Computed values

Crystal & Symmetry & System & observed & Method & Remark & Result \\
\hline
GeBiSbTe4 & C2/m, no. 12 & - & - & r2SCAN meta-GGA & doubtful: the average over energy may be far from the value at the Fermi level itself, and can even change the other way & electronic DOS in a window of about ±0.4 eV centered on the Fermi energy 0.404 states/eV per atom \\
niobium vanadium carbide (Nb3VC2) & P3m1, no. 156 & +3.6% shear deformation between [0001] and [11-20] & - & DFT (PBE) & without LO-TO splitting & highest phonon wavenumber at q = 0 (without LO–TO splitting) 637 cm^-1 \\
hafnium titanium molybdenum oxide (HfTi2MoO8) & Imm2, no. 44 & - & - & DFT (PBEsol) & - & net spin moment 0.17 μB/atom \\
Fe-Co-Pt-Ni compound FeCoPtNi & Pmmm, no. 47 & - & - & DFT (PBEsol) & - & average volume per atom 12.0 Å^3/atom \\
stannous sulfate (SnSO4) & - & sheet & - & DFT (PBE) & - & EA 3.56 eV \\
Rb2NaCrF6 & Fm-3m & - & volume = 14.91 Å³/atom (diffraction) & DFT (PBE) & - & average volume per atom 15.7 Å^3/atom \\
antifluorite magnesium stannide & - & under 0.5 GPa & Mg2Sn (antifluorite, Fm-3m) at ambient pressure: a = 6.765 Å (298 K); Mg2Sn (cubic, Fm-3m) at ambient pressure: density = 3.6 g/cm³ (298 K) & DFT (PBEsol) & - & lattice constant a 6.717 Å; D_calc 3.668 g/cm3; mean NN distance 2.908 Å; shortest bond length from Sn to its first coordination sphere 2.908 Å; longest Sn–neighbour distance in the first coordination sphere 2.908 Å; volumetric strain -1.106 % \\
Ta3SiC4 & P-43m, no. 215 & - & - & DFT (PBEsol) & - & electronic DOS in a window of about ±0.2 eV centered on the Fermi energy 0.545 states/eV per atom; isotropic shear modulus μ (Hill approximation) 69.23 GPa; aggregate Young's modulus Y (VRH) 188.0 GPa; C11 290.2 GPa; C12 185.1 GPa; C44 83.23 GPa \\
wurtzite boron phosphide & - & - & - & DFT-LDA & - & minimum optical phonon frequency ω_min at the Γ point (imaginary modes negative) 212.9 cm^-1 \\
titanium molybdenum nitride (TiMoN2) & P3m1, no. 156 & biaxial ε∥ = -1%, (0001) plane & - & PET-OMat-S (machine-learned potential) & - & average volume per atom 9.8 Å^3/atom \\
double perovskite LiSr2ReO6 & Fm-3m, no. 225 & +3% uniaxial strain parallel to [111] & - & PBE0 & - & calculated electronic band gap 3.80 eV \\
Mo-Pt-Al compound Mo6PtAl & Pm-3, no. 200 & +2.25% uniaxial strain parallel to [111] & - & DFT (PBE) & - & electronic DOS in a window of about ±0.2 eV centered on the Fermi energy 0.547 states/eV per atom \\
FeB-type YPt & Pnma & - & - & r2SCAN meta-GGA & - & calculated electronic band gap 0.00 eV \\
ordered PbS0.5Se0.5 & Pmm2, no. 25 & uniaxial ε_[010] = +1%, ε⊥ = 0 & - & PET-OMAD-S (machine-learned potential) & doubtful & E_strained − E_unstrained 1.044 meV/atom; axial stress under uniaxial loading (tensile positive) 1.196 GPa \\
BAlN2 & P-4m2, no. 115 & - & - & SevenNet-0 (machine-learned potential) & - & E_form -1.03 eV per atom \\
rock-salt hafnium nitride & - & - & formation enthalpy = -369.3 kJ/mol (298 K) & PET-MAD-S 1.6 (machine-learned potential) & - & E_form -1.91 eV per atom \\
scandium zinc aluminum oxide (ScZnAlO4) & R3m, no. 160 & biaxial ε∥ = -1.2%, (0001) plane & - & HSE06 hybrid DFT & - & calculated Eg^dir 5.101 eV \\
CaPd2As2 & I4/mmm & - & - & SevenNet-l3i5 (machine-learned potential) & - & minimum optical phonon frequency ω_min at the Γ point (imaginary modes negative) 14.55 cm^-1 \\
EuGeN2 & Cmce & - & - & PBE+U & - & calculated Eg sampled on the k-grid (possibly larger than the full-zone gap, set to 0 when less than 0.1 eV) 0.65 eV \\
ordered Ga0.75Al0.25Sb0.5As0.5 & P-4m2, no. 115 & - & - & DFT (PBEsol) & - & C33 92.10 GPa; C44 42.58 GPa; hole effective mass (harmonic mean over directions) 0.061 m0 \\
nickel copper oxide (NiCu2O4) & I41/a, no. 88 & - & - & DFT (PBE) & - & electronic DOS in a window of about ±0.4 eV centered on the Fermi energy 0.491 states/eV per atom \\
Ca3Re2CoO9 & Cmcm & - & - & r2SCAN meta-GGA & - & maximum spin magnetic moment on a single atom 2.610 μ_B \\
PbSrSn2O6 & Fm-3m & - & - & r2SCAN meta-GGA & - & bulk modulus B0 169 GPa \\
Al-Ag compound AlAg & C2/m, no. 12 & using the AlCu cell parameters & - & DFT (PBEsol) & - & electronic DOS in a window of about ±0.2 eV centered on the Fermi energy 0.173 states/eV per atom \\